Simulation summary

PET-OMAD-S (machine-learned potential) predicts that fluorite-type Al2Cu (Fm-3m) has a bulk modulus of 99 GPa. As measured, Al2Cu (I4/mcm) has a bulk modulus of 117 GPa (powder, equation of state fit).
DFT (PBEsol) gives MgAg$_2$Se$_4$ (I4$_1$/a, tetragonal) a bulk modulus of 55 GPa.
DFT (PBEsol) predicts that HfNb$_2$C$_3$ (P$\bar{3}$m1, trigonal) has a bulk modulus of 231 GPa.
HISS+SOC predicts that BaW$_2$Se$_6$ (C2/m, monoclinic) has a bulk modulus of 44 GPa.
MACE-MPA-0 (machine-learned potential) predicts that Cs$_3$RbAu$_2$As$_2$ (Pm, monoclinic) (remark: doubtful: it relaxed to a cell whose proportions differ from the given one's by over 8%) has a bulk modulus of 15 GPa.
MACE-MPA-0 (machine-learned potential) gives InBi$_2$AsTa$_4$O$_{16}$ (P1, triclinic) a bulk modulus of 93 GPa.
PET-MAD-S 1.6 (machine-learned potential) gives BaSrNF (R3m, rhombohedral) a bulk modulus of 51 GPa.
HISS predicts that Au2AgGa2 (P-3m1) (remark: doubtful: it relaxed to a cell whose proportions differ from the given one's by over 8%) has a bulk modulus of 89 GPa.